[r²SCANh] diamond cubic elemental tin: V/N = 35 Å3/atom [experiment: volume = 34.19 Å³/atom (diffraction)]
[vdW-DF2] chromium diantimonide (Pnnm): V/N = 26 Å3/atom [experiment: volume = 22.59 Å³/atom (diffraction)]
[DD-RSH-CAM with spin-orbit coupling] chalcopyrite AgAlS2 (I-42d), on the r2SCAN structure: calculated energy band gap = 3.8 eV [experiment: band gap = 3.13 eV (single crystal, room-temperature gap)]
[r²SCAN+D4] monazite neodymium(III) phosphate (remark: 4f levels left out): calculated energy band gap = 6.4 eV
[LAK] gadolinium ferroborate (R32), structure from r2SCAN with a Hubbard U correction: calculated smallest direct gap = 2.31 eV
[r²SCAN+rVV10] Pb2V2O5(SeO3)2 (P-1): calculated energy band gap = 2.6 eV [experiment: Pb2V2O5(SeO3)2 (triclinic): band gap = 2.39 eV]
[PBE+D3] B1 Fe14 Y2 (P42/mnm): V/N = 13 Å3/atom [experiment: volume = 13.54 Å³/atom (diffraction)]
[BLYP] gamma-indium(II) selenide (R3m) (remark: it relaxed far from the starting structure): formation energy = -0.6 eV/atom [experiment: formation enthalpy = -118 kJ/mol (at 298 K)]
[PET-OMATPES (a learned potential that was trained on r²SCAN), at its own relaxed structure and not DFT's] spinel magnesium chromite: formation energy = -2.7 eV/atom [experiment: formation enthalpy = -1783.6 kJ/mol (picrochromite, 298.15 K)]
[vdW-DF2] ThCr2Si2-type BaPd2As2 (I4/mmm): formation energy = -0.7 eV/atom
[r²SCAN+D4] K1 O10 V4 (Cmcm) (remark: the same as without the splitting, since it is a metal in r²SCAN+D4): top Γ-point phonon frequency ν_max with the long-range dipole-dipole (LO-TO) correction = 1082 1/cm
[r2SCAN] KTP-type RTA: E_coh = 5.16 eV/atom